Simulation summary

CuMg5O6 (space group Cm)
functional: DFT-PBEsol
largest spin moment on one atom: 0.593 μB

spinel Cr2Se4Zn
functional: DFT-PBE
density: 5.434 g/cm³
mean distance to the nearest neighbour: 2.500 Å
lattice constant a: 10.59 Å
mean distance from the Zn site to its 4 nearest neighbours: 2.484 Å
experiment: density = 5.55 g/cm³ (spinel, X-ray), a = 10.497 Å (spinel)

rhombohedral BaO3Ti
functional: DFT-PBEsol
calculated band gap: 2.33 eV
experiment: BaO3Ti (P4mm): band gap = 3.2 eV (undoped)

ReS2Se2W (space group P3m1), at 3 GPa
functional: SCAN
density of states within about 0.2 eV of the Fermi level: 0.410 states/eV per atom

Al3As4B5N4 (space group Cm), on the lattice of Al3B5N4P4
functional: DFT-PBE
remark: doubtful: the average over energy may be far from the value at the Fermi level itself, and can even change the other way
density of states within about 0.4 eV of the Fermi level: 0.178 states/eV per atom

In2PSb (space group P-4m2)
functional: DFT-r2SCAN
lowest optical phonon at the zone centre (negative if imaginary): 36.78 cm⁻¹

GeMgSSe (space group R3m)
functional: DFT-PBE
elastic constant C33: 88.06 GPa
elastic constant C44: 25.68 GPa

6H-SZn (space group P63mc), -3% uniaxial strain along [0001]
functional: DFT-PBE
mean transverse strain: 0.729 %

AgTe2Tl (space group I-4m2)
functional: r2SCAN+rVV10
remark: doubtful: it includes the strain energy of another functional's geometry
formation energy: -0.04 eV per atom
experiment: formation enthalpy = -71.51 kJ/mol (298 K, EMF)

Rb2BiNbO6 (space group Fm-3m)
functional: PET-OMAD-S (machine-learned potential)
remark: without LO-TO splitting
highest zone-center phonon: 767 cm⁻¹

CdCl2 (space group R-3m), +2% biaxial strain in the (0001) plane
functional: PBE+D3(BJ)
lattice constant a: 3.934 Å
lattice constant c: 17.22 Å
density: 3.957 g/cm³
mean distance to the nearest neighbour: 2.668 Å
shortest distance from Cd to its first shell of neighbours: 2.668 Å
longest distance from Cd to its first shell of neighbours: 2.668 Å
experiment: unstrained CdCl2 (C19, R-3m): a = 3.86, c = 17.5 Å; unstrained CdCl2 (R-3m): density = 4.05 g/cm³ (298 K)

SSeZn2 (space group P-4m2)
functional: DFT-PBEsol
calculated smallest direct gap: 1.553 eV

O6SnTi2 (space group C2)
functional: GW (G0W0@PBE)
calculated smallest direct gap: 5.717 eV

palladosilicide (Pd2Si)
functional: rev-vdW-DF2
density of states within about 0.2 eV of the Fermi level: 0.233 states/eV per atom

PtSi2Ti (space group Pmn21), +2% biaxial strain in the (001) plane
functional: DFT-PBE
volume: 15.9 Å³ per atom

MnSn2 (space group I4/mcm)
functional: DFT-PBEsol
lattice constant a: 6.496 Å
lattice constant c: 5.320 Å
density: 8.650 g/cm³
mean distance to the nearest neighbour: 2.732 Å
shortest distance from Sn to its first shell of neighbours: 2.768 Å
longest distance from Sn to its first shell of neighbours: 3.434 Å
experiment: a = 6.66 Å (tI12)